First-principles data

Calculations on orthorhombic PtYbH4 (Cmcm) with DFT (r2SCAN) yield a closest Pt–H contact distance of 1.72 Å and a closest Yb–H contact distance of 2.33 Å. With DFT (r2SCAN), we obtain for Hf2Ni3AuAl2 (P3m1) an average interband contribution to Im(ε) in the 800–2500 nm range of 25. With DFT (r2SCAN), we obtain for 119Sn Mössbauer spectroscopy of triclinic Mn3Cr2SnP6O24 (P1) an isomer shift (IS) at the Sn site relative to CaSnO3 or SnO2 of -0.15 mm/s, a ΔE_Q(Sn) of -0.31 mm/s, a tin electric field gradient (V_zz) of 3.65 ×10²¹ V/m² and an EFG asymmetry parameter η at the Sn site of 0.28. Calculations on trigonal UMgNaCl6 (P-31c) with r2SCAN+U yield a closest Mg–Cl contact distance of 2.52 Å, a closest U–Cl contact distance of 2.78 Å and a closest Na–Cl contact distance of 2.87 Å. With r2SCAN+rVV10, we obtain for tetragonal AuSmSb2 (P4/nmm) a spectral position of the reflectivity minimum of 670 nm and a reflectivity at the bottom of the spectral dip of 53 %. With DFT (r2SCAN), we obtain for orthorhombic AlAu4Ag2 (Cmmm) a product of resistivity and electron mean free path along the least favourable axis of 18.0 ×10⁻¹⁶ Ω m². With DFT (r2SCAN), we obtain for tetragonal RuTiSr2O6 (P4/mmm) a Curie–Weiss θ of 407 K. Experimentally, SrRu0.5Ti0.5O3 (alloy) has a Curie-Weiss temperature of 138.6 K (polycrystal, Curie-Weiss fit). Calculations on tetragonal Sn2FeTe2F2 (P-4m2) with DFT (r2SCAN) yield a formation energy of -0.95 eV per atom. With DFT (r2SCAN), we obtain for Hf2Pt9Sb (P4/mmm) a spectral position of the reflectivity minimum of 740 nm and a reflectivity at the bottom of the spectral dip of 51 %. With DFT (r2SCAN), we obtain for monoclinic Co4GeAs3 (Pm) a Fermi-level density of states of 0.36 per eV per atom. With DFT (r2SCAN), we obtain for Mg14HfZn (P-6m2) an ε′(633 nm) of -24 and an imaginary relative permittivity (2nk) at 633 nm of 18. With DFT (r2SCAN), we obtain for belovite-type NaSr3GdP3O12F an energy separation between the spin-up and spin-down valence band maxima of 0.02 eV and an opposite-spin conduction band edge above the CBM of 1.23 eV. With DFT (r2SCAN), we obtain for hexagonal SnTi4SbN2 (P-6m2) an optical reflectivity R at 450 nm of 51 %, an optical reflectivity R at 550 nm of 50 %, an optical reflectivity R at 633 nm of 54 % and an optical reflectivity R at 650 nm of 54 %. With DFT (r2SCAN), we obtain for KNaY2F8 (Pmmm) an abs(C_Q) for Na of 1.70 MHz, a frequency of the uppermost Na NQR line of 0.850 MHz, an yttrium electric field gradient (V_zz) of 2.95 ×10²¹ V/m² and an EFG asymmetry parameter η at the Y site of 0.09. Calculations on triclinic C17H17N3O4 (P1) with r2SCAN+rVV10 yield a ΔE(VB1–VB2) of 0.80 eV. Calculations on rhombohedral zirconium disulfide (ZrS2) (R-3m) with r2SCAN+rVV10 yield a bulk elastic modulus of 36 GPa. In experiments on ZrS2 (P-3m1), the bulk modulus is 32.7 GPa (powder, synchrotron XRD without pressure medium). Calculations on tetragonal Ir3Ta2Mg (P4/mmm) with DFT (r2SCAN) yield an interband part of Im ε(ω) at a photon energy of 0.5 eV of 69, an interband part of Im ε(ω) at a photon energy of 0.75 eV of 42, an interband part of Im ε(ω) at a photon energy of 1 eV of 23, an interband part of Im ε(ω) at a photon energy of 1.25 eV of 17, an interband part of Im ε(ω) at a photon energy of 1.5 eV of 16 and an interband part of Im ε(ω) at a photon energy of 2 eV of 20. With DFT (r2SCAN), we obtain for monoclinic NiMgY (C2/m) a spectral position of the reflectivity minimum of 480 nm and a reflectivity at the bottom of the spectral dip of 52 %. Calculations on monoclinic Sn5O6 (P21/c) with r2SCAN+rVV10 yield an effective mass of electrons of 0.61 m₀. With DFT (r2SCAN), we obtain for Ba2W2N5 (C2/m) a Fermi-level DOS projected onto Ba 5d orbitals (per eV per Ba atom) of 0.033, a Fermi-level DOS projected onto W 5d orbitals (per eV per W atom) of 0.36 and a Fermi-level DOS projected onto N 2p orbitals (per eV per N atom) of 0.041. With DFT (r2SCAN), we obtain for monoclinic TaCaBa2O6 (C2/m) a logarithmic derivative of the magnetic moment with respect to volume of 0.31 and a bulk modulus of 114 GPa. Calculations on tetragonal Al2AuIr2FeTi2 (P-4m2) with DFT (r2SCAN) yield an avg. Bader vol. (Ti) of 9.1 Å³, an avg. Bader vol. (Fe) of 14.5 Å³, an avg. Bader vol. (Ir) of 24.8 Å³, an avg. Bader vol. (Au) of 21.0 Å³ and an avg. Bader vol. (Al) of 6.0 Å³. Calculations on CaPdCuSi2 (I-4m2) with DFT (r2SCAN) yield a spectral position of the reflectivity minimum of 430 nm and a reflectivity at the bottom of the spectral dip of 33 %. With DFT (r2SCAN), we obtain for tetragonal Cu3IrY2Ge4 (P-4m2) a V/N of 17.0 Å³ per atom.